Formula	Space group	Case	experiment	Functional	Remark	Result
tetragonal silver indium selenide	-	-	volume 27.27 Å³/atom (diffraction)	PBE+D4	-	volume per atom 28.0 A^3/atom
α-silicon nitride	-	under +3.6% shear between [0001] and [1-100]	unstrained Si3N4 (P31c): optical gap 5.6 eV (powder, diffuse reflectance edge)	DFT (PBEsol)	-	computed lowest direct band-gap energy E_dir 4.498 eV
tetragonal zinc silicon phosphide	P4/mmm	-	-	DFT (PBEsol)	doubtful	average vF 9.979 10⁵ m/s
rhombohedral Sr2CaGa3Si3H3	R3	-	-	PET-OMat-S+D3(BJ) (machine-learned potential)	-	isotropic shear modulus μ (Hill approximation) 47.14 GPa; Young's modulus (Voigt–Reuss–Hill average) 110.8 GPa; elastic stiffness constant C11 151.3 GPa; elastic stiffness constant C12 36.55 GPa; elastic stiffness constant C13 25.08 GPa; elastic stiffness constant C33 71.77 GPa
monoclinic PtPdCo2	C2/m	-	-	DFT (PBE)	-	computed electronic band gap 0.00 eV
orthorhombic La2AgGe3Si3	Amm2	-	-	SevenNet-0 (machine-learned potential)	-	volume per atom 21.9 A^3/atom
orthorhombic Sr2PdO3	Immm	+1.5% (100) biaxial strain, out-of-plane dimension fixed	-	DFT (PBE)	-	average distance from each atom to its closest neighbor 2.223 Å; minimum distance from O to its nearest neighbors 2.047 Å; longest O–X distance (X = first-shell neighbor) 2.082 Å
CuPt-ordered In0.5Al0.5P	-	-	In0.5Al0.5P (zincblende random alloy, F-43m): smallest direct gap 2.6 eV (film, low-temperature optical absorption)	HSE06@PBE	-	computed lowest direct band-gap energy E_dir 2.162 eV